Computed values

Compound & Symmetry & Case & Theory & Remark & Result & experiment \\
\hline
V8W5 & R-3m & neutral v_W (6-fold site), 52-atom simulation cell, V-rich chemical potentials & PET-OMat-S (machine-learned potential) & - & E_form 2.02 eV & - \\
Ti2ZnN & P63/mmc & - & HSE12 & - & N(E) within ~0.4 eV of E_F 0.306 states/eV per atom & - \\
HfTiMnRh & - & (110) film, about 9 Å thick & PBEsol & - & workfunction 4.34 eV & - \\
In4AlPAs4 & I-4m2 & Sn_In (next to 2 As and 2 P), 1 out of 12 & HSE06 & doubtful: it includes the strain energy of another functional's geometry & substitution energy E_sub 1.46 eV & - \\
nickel oxide (NiO) & R-3m & Hf_Ni, 1 out of 14 & DD-RSH-CAM & doubtful: the moment doesn't fit the electron count, so bands are partly filled on this k-mesh & calculated max. energy gap near E_F 4.117 eV; calculated E_LUMO − E_HOMO 0.000 eV; M_tot per cell 3.001 Bohr magnetons; maximum local spin moment 1.771 Bohr magnetons & undoped NiO (R-3m): band gap 4.0 eV (powder, O K-edge x-ray emission and absorption) \\
HfTi2SnS8 & P3m1 & As substituting for S (site 6 of 8), 1 in 24 & r2SCAN+D3(BJ) & - & lattice parameter a 3.546 Å; unit-cell parameter c 23.19 Å; average bond length at the dopant site (3 nearest neighbors) 2.576 Å; change in average atomic volume -0.679 % & - \\
Ca3Pt4Si2 & C2/m & (010) surface, 8.5 Å film & vdW-DF-cx & - & N(E) within ~0.2 eV of E_F 0.511 states/eV per atom & - \\
(010) Sc2GaTe surface & Cmcm & film 11.0 angstroms in thickness & PBEsol & - & N(E) within ~0.2 eV of E_F 0.853 states/eV per atom & - \\
(100) AlGa2N3 surface & Cmc2_1 & film 14.2 angstroms in thickness & PBEsol & - & calculated band gap 2.36 eV & AlGa2N3 (alloy, P63mc): band gap 4.09 eV (film, photoluminescence peak) \\
TaNb3VN5 & P3m1 & neutral v_Nb (site 1 of 3), vs. pure elements, 40 atoms/cell & r2SCAN & - & E_form 3.89 eV & - \\
Ag4Au4Sn & Imm2 & - & r2SCAN & - & average nearest-neighbor distance around Ag (CN = 12) 2.942 Å & - \\
(110) MgLa2Y surface & P4mm & film 5.2 angstroms in thickness & HSE06 & - & calculated band gap 0.00 eV & - \\